DFT results

According to r2SCAN+D3(BJ)-ATM, a neutral Ag vacancy in AgVF6 [R-3] (32-atom cell) has a calculated maximum gap around the Fermi energy of 1.105 eV and a calculated gap between the highest occupied and lowest unoccupied levels of 0.000 eV.
According to DFT-PBEsol, the (100) surface of CdZn4S5 [Imm2] (7.7 Å film) has a calculated E_g^dir of 2.247 eV. As measured, CdZn4S5 (alloy, F-43m) has a band gap of 3.25 eV (film, 190 nm, optical absorption).
According to DFT-r2SCAN, a sheet of Hf2S2TeSe has a hole conductivity effective mass (directional harmonic mean) of 0.211 m₀ and a ΔE_mix vs. isostructural 2D HfSTe and 2D HfSSe of 1.777 meV per atom.
According to DFT-HSE06, a neutral O interstitial in MgScZr [P4/nmm] (24-atom cell) has a DOS near E_F (about ±0.4 eV) of 0.666 states/eV per atom.
At the DFT-PBEsol level, the (100) surface of monoclinic Sc2PdZn6 [C2/m, No. 12] (t_film = 9.0 Å) shows an electron work function of 3.73 eV.
At the DFT-HSE06 level, the (110) surface of cubic PbNbF6 [Fm-3m, No. 225] (t_film = 9.4 Å) shows an electron work function of 3.28 eV.
According to DFT-PBEsol, tetragonal ZrV2Ru3 [P4/mmm, No. 123] has a DOS near E_F (about ±0.2 eV) of 0.945 states/eV per atom.
According to r2SCAN+rVV10, the (110) surface of Ta3WMo2 [P4/mmm] (4.5 Å film) has a DOS near E_F (about ±0.2 eV) of 1.125 states/eV per atom.
According to B3LYP, a substitutional lead impurity at the tin site in tetragonal Cd2SnSiAs4 [I-4, No. 82] (site fraction 1/4) has a calculated maximum gap around the Fermi energy of 0.849 eV and a calculated gap between the highest occupied and lowest unoccupied levels of 0.849 eV.
At the WC level, the (101) surface of tetragonal CuHfP2 [P4/nmm, No. 129] (t_film = 9.9 Å) shows a DOS near E_F (about ±0.2 eV) of 0.441 states/eV per atom.
At the PBEsol+DMFT level, tetragonal Fe3Al5 [P4/mmm, No. 123] shows a largest persistent d-electron local moment in the paramagnet of 0.274 μB, a maximum equal-time d-shell moment of 1.626 μB and a quasiparticle mass renormalization of 1.392.
At the r2SCAN+rVV10 level, a substitutional tantalum impurity at the hafnium site in monoclinic HfMn2Ga5 [C2/m, No. 12] (site fraction 1/4) shows a DOS near E_F (about ±0.4 eV) of 0.353 states/eV per atom, a spin polarization near E_F of -11.14 %, a net spin magnetic moment per cell of 24.03 μB and a maximum spin magnetic moment on a single atom of 3.268 μB.
At the DFT-r2SCAN level, a substitutional zirconium impurity at the calcium site in monoclinic CaRuZn [C2/m, No. 12] (site fraction 1/12) shows a substitutional energy of -0.14 eV.
According to rVV10, neutral hydrogen at an interstitial site in triclinic AuSb2F12 [P-1, No. 2] (30 atoms per supercell, pure elements as reference) has an energy of formation of -1.38 eV.
At the r2SCAN+rVV10 level, neutral lithium at an interstitial site in monoclinic Sr2CdTeO6 [C2/m, No. 12] (30 atoms per supercell, pure elements as reference) shows an energy of formation of 0.86 eV.
According to SevenNet-l3i5 (machine-learned potential), orthorhombic NbRhNi2 [Pmmn, No. 59] has a min. optical phonon freq. at Γ (imag. as negative) of 101.0 cm-1.
At the DFT-HSE06 level, a substitutional gallium impurity at the silicon site in hexagonal Hf5Si3 [P63/mcm, No. 193] (site fraction 1/12) shows a substitutional energy of 0.68 eV.
According to HSE06+D3(BJ), a substitutional zirconium impurity at the hafnium site in rhombohedral HfTiSnS6 [R3, No. 146] (site fraction 1/4) has a calculated maximum gap around the Fermi energy of 0.978 eV and a calculated gap between the highest occupied and lowest unoccupied levels of 0.978 eV.
According to optB88-vdW, In substituting for Au in Ca4AuGa3 [Pmm2] (1 in 4) (remark: doubtful: it includes the strain energy of another functional's geometry) has a substitutional energy of 0.83 eV.
According to DFT-HSE06, a substitutional selenium impurity at the nitrogen site in monoclinic ZnCN2 (zinc cyanamide) [C2, No. 5] (site fraction 1/16) has an a-axis lattice constant of 9.168 angstrom, a c of 5.360 angstrom, an average nearest-neighbor distance at the doped site of 1.918 angstrom and a change in average atomic volume of 4.719 %.
At the HLE17 level, Ti2CSb [R-3m] shows a DOS near E_F (about ±0.4 eV) of 0.889 states/eV per atom.
At the HSE12s level, orthorhombic HfZrIr2W2 [Imm2, No. 44] (remark: doubtful: the cell and its end members may not have kept one structure) shows an E_mix (ref. HfZrW4 and HfZrIr4, both F-43m) of -88.55 meV per atom.
At the MS-PBEl level, the (11-20) surface of hexagonal Hf2N2Se [P63/mmc, No. 194] (t_film = 3.6 Å) shows an electron affinity χ of 4.15 eV.
According to GFN1-xTB (tight binding), a substitutional bismuth impurity at the molybdenum site (site 2 of 2) in monoclinic TiMo2S6 [Cm, No. 8] (site fraction 1/6) (remark: doubtful: it relaxed to a cell whose proportions differ from the given one's by over 8%) has a DOS near E_F (about ±0.4 eV) of 0.525 states/eV per atom.
According to DFT-PBEsol, the (001) surface of orthorhombic Y3Pt [Pnma, No. 62] (t_film = 12.9 Å) has an electron work function of 3.41 eV.
At the WC level, K6ZnCdH10 [I-42m] (remark: doubtful: it includes the strain energy of another functional's geometry) shows a heat of formation of -0.22 eV/atom.
According to DFT-PBEsol, a neutral arsenic vacancy (site 2 of 3) in tetragonal Sr2Cu3NiAs4 [P-4m2, No. 115] (30 atoms per supercell, pure elements as reference) has an energy of formation of 0.85 eV.
At the MS-PBEl level, tetragonal PtCu2 [I41/amd, No. 141] shows a calculated VBM–CBM gap of 0.00 eV.
According to vdW-DF-cx, a (100) thin film of HfZrTa2Si2 (t ≈ 8 Å, outermost Ta atoms replaced with Ti) has an electron work function of 3.55 eV.
According to WC, a neutral Mg-on-Mn antisite in Mg3MnN3 [P3] (42-atom cell, from the pure elements) (remark: doubtful: it includes the strain energy of another functional's geometry) has an energy of formation of 1.06 eV.
At the DFT-HSE06 level, tetragonal Ir5ZnAl4 [P4/mmm, No. 123] (remark: doubtful: it includes the strain energy of another functional's geometry) shows a heat of formation of -1.04 eV/atom.
At the N12 level, Bi substituting for Pb (site 3 of 3) in Pb3Sn2S4Se [C2] (1 in 15) shows a calculated gap between the highest occupied and lowest unoccupied levels of 0.000 eV.